| Compound | Symmetry | System | Functional | Remark | Computed VBM–CBM gap [eV] | expt. |
|---|---|---|---|---|---|---|
| ordered Zr0.5Hf0.5O2 | I-4m2, #119 | (100) surface plane, 8.0-Å-thick slab | DFT-PBEsol | - | 3.88 | - |
| Hf2ZrVN4 | Cmmm, #65 | - | DFT-HSE06 | - | 0.00 | - |
| Ga4TeSeS2 | Cm | - | rev-vdW-DF2 | - | 0.78 | - |
| ordered Hf0.5Zr0.5S2 | P2/m, #10 | atomically thin sheet, 2 layers thick | PBE+D3(BJ) | - | 1.02 | - |
| ScCdInO4 | R3m | (11-20) surface, 5.1 Å film | PBE0 | - | 3.60 | - |
| TiTaSi4 | P21/m, #11 | (010) surface plane, 5.4-Å-thick slab | rSCAN | - | 0.00 | - |
| ScAgGe | - | slab cut parallel to the (10-10) plane, about 8 Å thick, orientation given in the ordered crystal's axes, with gold in place of the outermost silver | r2SCAN+rVV10 | - | 0.00 | - |
| InGaSTe | Pmn21, #31 | (100) surface plane, 4.1-Å-thick slab | HSE06@PBE | doubtful | 1.01 | - |
| bismuth oxyselenide | I4/mmm, #139 | (100) surface plane, 7.9-Å-thick slab | DFT-HSE06 | - | 2.20 | - |
| LuYO3 | P3m1, #156 | - | BLYP | - | 4.47 | - |
| Sn2GeSe6 | R-3, #148 | atomically thin sheet, 3 layers thick | DFT-HSE06 | - | 0.97 | - |
| indium monotelluride | P63/mmc, #194 | atomically thin sheet, 1L | HSE06@PBE | - | 2.22 | InTe (P63/mmc): band gap = 1.8 eV (film, 2 layers, scanning tunnelling spectroscopy) |